Simulation summary

r²SCAN run on Ni3NaO5 in Pnma, orthorhombic finished: largest atomic moment = 1.46 μB, magnetisation = 0.00 T, lead of parallel spins over the best other order = -31 meV per magnetic atom
r²SCAN run on GaRu2O6 in P321 finished: largest atomic moment = 1.22 μB, magnetisation = 0.00 T, size of the spin polarisation at Fermi level = 0.00 %
r²SCAN run on InGd3 in Pm-3m, cubic finished: largest atomic moment = 7.55 μB, magnetisation = 2.33 T, size of the spin polarisation at Fermi level = 34 %, lead of parallel spins over the best other order = 30 meV per magnetic atom
r²SCAN run on SnGd3O in Pnma, orthorhombic finished: largest atomic moment = 7.22 μB, magnetisation = 2.41 T, size of the spin polarisation at Fermi level = 51 %, lead of parallel spins over the best other order = 22 meV per magnetic atom
HSEsol run on Ag8Al7RhTe16 in I-4 finished: largest atomic moment = 1.05 μB, magnetisation = 0.02 T
r²SCAN run on Cu3In3O8 in P21/c finished: largest atomic moment = 0.55 μB, magnetisation = 0.00 T, lead of parallel spins over the best other order = -33 meV per magnetic atom
r²SCAN run on ThFe5 in P6/mmm finished: largest atomic moment = 2.69 μB, magnetisation = 1.47 T, size of the spin polarisation at Fermi level = 59 %, lead of parallel spins over the best other order = 132 meV per magnetic atom
r²SCAN run on Sc9Mg3O2 in P-3m1 (remark: the magnetic order is undecided) finished: largest atomic moment = 0.04 μB, magnetisation = 0.02 T, size of the spin polarisation at Fermi level = 12 %, lead of parallel spins over the best other order = 0.0 meV per magnetic atom
r²SCAN run on Al4Co5Mn in R-3m, rhombohedral (remark: the magnetic order is undecided) finished: largest atomic moment = 3.23 μB, magnetisation = 0.00 T, size of the spin polarisation at Fermi level = 0.00 %, lead of parallel spins over the best other order = -3 meV per magnetic atom
r²SCANh run on Nb8TiY7O32 in C2, monoclinic (remark: the magnetic order is undecided) finished: largest atomic moment = 0.78 μB, magnetisation = 0.02 T
r²SCAN run on Hf4CoN2 in Cmcm (remark: the magnetic order is undecided) finished: largest atomic moment = 0.78 μB, magnetisation = 0.00 T, size of the spin polarisation at Fermi level = 0.00 %, lead of parallel spins over the best other order = -1 meV per magnetic atom
r²SCAN run on Mn2LaGe2 in I4/mmm, tetragonal finished: largest atomic moment = 3.73 μB, magnetisation = 0.00 T, size of the spin polarisation at Fermi level = 0.00 %, lead of parallel spins over the best other order = -111 meV per magnetic atom [expt.: ordered moment = 3 μB (for Mn, 2 K, neutron diffraction), net moment = 0.624 μB/atom (roughly, the net moment of a noncollinear order, at 10 K, by SQUID magnetometry, on a single crystal)]
r²SCAN run on cubic VSrO3 in Pm-3m, cubic finished: largest atomic moment = 0.82 μB, magnetisation = 0.21 T, lead of parallel spins over the best other order = 4 meV per magnetic atom
r²SCAN+U run on Mn2Fe3WP6O24 in R3, rhombohedral finished: largest atomic moment = 4.33 μB, magnetisation = 0.10 T, lead of parallel spins over the best other order = -17 meV per magnetic atom
r²SCAN+U run on Nb18RuTi5O36 in P1, triclinic (remark: the magnetic order is undecided) finished: largest atomic moment = 0.57 μB, magnetisation = 0.03 T, size of the spin polarisation at Fermi level = 54 %
r²SCAN run on AlFeSc in Cmcm, orthorhombic finished: largest atomic moment = 2.46 μB, magnetisation = 0.38 T, size of the spin polarisation at Fermi level = 17 %, lead of parallel spins over the best other order = 26 meV per magnetic atom
r²SCAN+U run on La5Mo2O12 in C2 finished: largest atomic moment = 1.04 μB, magnetisation = 0.00 T
r²SCAN run on Fe3Ni4 in I4/mmm finished: largest atomic moment = 3.10 μB, magnetisation = 1.70 T, size of the spin polarisation at Fermi level = 62 %, lead of parallel spins over the best other order = 8 meV per magnetic atom
r²SCAN run on Ni5Pr in P6/mmm, hexagonal (remark: 4f moments left out) finished: largest atomic moment = 0.50 μB, magnetisation = 0.26 T, size of the spin polarisation at Fermi level = 52 %, lead of parallel spins over the best other order = 25 meV per magnetic atom
r²SCAN run on InMgSc3 in Cmcm, orthorhombic (remark: the magnetic order is undecided) finished: largest atomic moment = 0.40 μB, magnetisation = 0.08 T, size of the spin polarisation at Fermi level = 6 %
r²SCAN run on MnHfSb2 in P-3m1, trigonal finished: largest atomic moment = 4.07 μB, magnetisation = 0.53 T, size of the spin polarisation at Fermi level = 10 %, lead of parallel spins over the best other order = 17 meV per magnetic atom
r²SCAN run on Fe4CaCsP4 in P4/mmm, tetragonal finished: largest atomic moment = 2.22 μB, magnetisation = 0.00 T, size of the spin polarisation at Fermi level = 0.00 %, lead of parallel spins over the best other order = -110 meV per magnetic atom
r²SCAN+U run on Li4NpO5 in I4/m finished: largest atomic moment = 1.00 μB, magnetisation = 0.00 T, lead of parallel spins over the best other order = -4 meV per magnetic atom
r²SCAN run on Ga24PtB7N32 in P1, triclinic (remark: the magnetic order is undecided) finished: largest atomic moment = 0.30 μB, magnetisation = 0.02 T, lead of parallel spins over the best other order = 0.0 meV per magnetic atom
r²SCAN run on CrAlLa2O6 in P2_1/c, monoclinic finished: largest atomic moment = 2.30 μB, magnetisation = 0.00 T, lead of parallel spins over the best other order = -61 meV per magnetic atom
r²SCAN run on Fe7Mn6 in R3m, rhombohedral finished: largest atomic moment = 3.77 μB, magnetisation = 0.00 T, size of the spin polarisation at Fermi level = 0.00 %
r²SCANh run on Sn15InMg16O48 in R3, rhombohedral (remark: the magnetic order is undecided) finished: largest atomic moment = 0.12 μB, magnetisation = 0.01 T
r²SCAN run on Ga3Co4Ti in Im-3m, cubic finished: largest atomic moment = 0.88 μB, magnetisation = 0.00 T, size of the spin polarisation at Fermi level = 0.00 %
r²SCAN run on Ir2InO6 in P2_1/m, monoclinic finished: largest atomic moment = 0.20 μB, magnetisation = 0.00 T, lead of parallel spins over the best other order = -4 meV per magnetic atom
r²SCAN run on Ga8Pd16RuZr7 in Fm-3m, cubic finished: largest atomic moment = 1.38 μB, magnetisation = 0.03 T, size of the spin polarisation at Fermi level = 8 %, lead of parallel spins over the best other order = 27 meV per magnetic atom
HSE06 run on RuRh3Fe4Zn4O16 in C2/m, monoclinic finished: largest atomic moment = 4.05 μB, magnetisation = 0.04 T, lead of parallel spins over the best other order = -3 meV per magnetic atom
r²SCAN+U+rVV10 run on harmunite (Fe2CaO4) finished: largest atomic moment = 3.97 μB, magnetisation = 0.00 T, lead of parallel spins over the best other order = -99 meV per magnetic atom [expt.: ordered moment = 4 μB (for Fe, 4.2 K)]